InB3N4 (P3m1); PBE; bulk modulus K 246 GPa
fluorite-type nickel disilicide, +2.4% uniaxial strain along [001]; MACE-MPA-0 (machine-learned potential); cell volume per atom 14 Å^3/atom; vs lab value: unstrained NiSi2 (Fm-3m): volume 13.17 Å³/atom (diffraction)
FeTaS4 (P-6m2), +4.5% biaxial strain in the (0001) plane; WC; magnetic moment per atom 0.3 μB per atom
In (indium) (Pmmn), at 1 GPa; PBE; cell volume per atom 27 Å^3/atom; vs lab value: In (I4/mmm) at ambient pressure: volume 26.14 Å³/atom (diffraction)
ZnGeCrO4 (Pnma); PBE+U; ΔH_f -1.9 eV atom⁻¹
CdSn3S2Se2 (R-3m), -1% biaxial strain in the (0001) plane; LDA; calculated bandgap 0.0 eV
wurtzite cadmium telluride (P6_3mc); rev-vdW-DF2; cell volume per atom 35 Å^3/atom; vs lab value: CdTe (F-43m): volume 34.01 Å³/atom (diffraction)
Sn2SSe (Pmm2), -1% uniaxial strain along [010]; PBEsol (remark: without LO-TO splitting); highest optical phonon frequency at Γ 104 cm^-1
K2NaAlF6 (dipotassium sodium hexafluoroaluminate) (Fm-3m), -1% biaxial strain in the (111) plane; r²SCAN; energy difference ΔE with respect to the unstrained lattice 0.880 meV/atom; average in-plane stress (tensile positive) -1.086 GPa
CoAgCu2 (P2/m); PBE; cell volume per atom 13 Å^3/atom
MnNi3O4 (P2/m), +2% biaxial strain in the (001) plane, other dimensions held; PBEsol (remark: doubtful: differences from other cells or methods may come from unequal k-meshes, smearings or other settings); max. atomic spin moment m_s 3.729 Bohr magnetons
W6Ag (Fmmm), +0.8% biaxial strain in the (100) plane; PBEsol (remark: doubtful); energy difference ΔE with respect to the unstrained lattice 2.447 meV/atom
ordered PdNiSi0.5Ge1.5 (Pm), +3% biaxial strain in the (001) plane; PBEsol; N(E) within ~0.2 eV of E_F 0.277 states/eV per atom; energy difference ΔE with respect to the unstrained lattice 15.22 meV/atom; average in-plane stress (tensile positive) 5.469 GPa
Li3Mg3Ag2 (Amm2), +1% biaxial strain in the (001) plane; PBEsol; a 4.859 angstrom; lattice parameter b 5.948 angstrom; c-axis lattice parameter 10.10 angstrom; crystal density 3.522 g/cm3; mean nearest-neighbour (NN) spacing 2.853 angstrom; minimum first-shell coordination distance d_min of Mg 2.809 angstrom
YbZnS2 (R-3m), at 8 GPa; PBE (remark: 4f levels left out); harmonic average of the effective mass of holes over crystal directions 0.631 m₀
ordered Ta2Se0.5Te0.5, sheet; PBEsol; work function Φ 3.9 eV
Ga2HgSn (Cm); PBEsol; electronic DOS g(E_F) 0.422 states/eV per atom
Pt2Fe3 (I4/mmm); PBEsol (remark: doubtful: it includes the strain energy of another functional's geometry); ΔH_f -0.1 eV atom⁻¹
CdZnSnO4 (Pmma); vdW-DF-cx; calculated bandgap 0.3 eV
CoCuAl2 (R3m), +2% biaxial strain in the (10-10) plane; PBE; cell volume per atom 14 Å^3/atom
ordered In0.25Ga0.75P (R3m), +0.8% biaxial strain in the (11-20) plane; PBE; harmonic average of the effective mass of holes over crystal directions 0.222 m₀
ordered InP0.5As0.5 (P-4m2), +4.5% uniaxial strain along [001]; GFN1-xTB (tight binding); energy difference ΔE with respect to the unstrained lattice 6.759 meV/atom; applied uniaxial stress (σ > 0 for tension) 1.863 GPa
NbSe2 (niobium diselenide), sheet; r²SCAN (remark: without LO-TO splitting); highest optical phonon frequency at Γ 292 cm^-1
NiCu5 (R-3m); PBE; N(E) within ~0.2 eV of E_F 0.516 states/eV per atom
ordered Mg0.5Zn0.5O (P-4m2), -0.75% biaxial strain in the (001) plane; PBE; cell volume per atom 12 Å^3/atom
ordered Cd0.25Zn0.75O (P3m1), +3% uniaxial strain along [0001]; GLLB-SC; calculated direct band gap 1.332 eV; vs lab value: Cd0.25Zn0.75O (alloy, P63mc): band gap 2.46 eV (film, near-band-edge luminescence)
pyrophanite (manganese titanate), -3% biaxial strain in the (0001) plane; PBEsol; strain perpendicular to the (0001) plane 2.789 %
In3P2As (P3m1), -0.5% biaxial strain in the (0001) plane; HSE06; calculated bandgap 1.0 eV
ordered Sn0.25Ge0.5Si0.25 (Cm), Cm order with 50% unlike pairs; PBE; ΔH_f 0.1 eV atom⁻¹
Ge11C3 (Cm); PET-OMAD-S (machine-learned potential) (remark: without LO-TO splitting); highest optical phonon frequency at Γ 620 cm^-1
CrTi2VC4 (C2/m); MACE-MPA-0 (machine-learned potential); G_Hill 190.5 GPa; VRH Young's modulus 468.6 GPa; isotropic Poisson ratio (VRH) 0.230; aggregate compressional wave velocity V_P 9.874 km/s; v_t (polycrystal) 5.846 km/s; Debye temperature from elastic constants 920.4 K
NaLaAu4O8 (I-4); MACE-MPA-0+D3(BJ) (machine-learned potential); lowest zone-center optical phonon frequency (negative if imaginary) 92.02 cm^-1